Simulation summary

Task: estimate the GGA-PBEsol result for A15 Nb3Ga [Pm-3n].
Answer: volume 16.8 Å³ per atom
Measurements on Nb3Ga (Pm-3n) find a volume of 17.21 Å³/atom (diffraction).

Q: What does GGA-PBEsol give for zincblende beryllium telluride (pressure: 4 GPa) (remark: without LO-TO splitting)?
A: The highest zone-center phonon is 510 cm⁻¹.
As measured, BeTe (F-43m) has a highest zone-centre phonon of 461 cm⁻¹ (film, Raman scattering).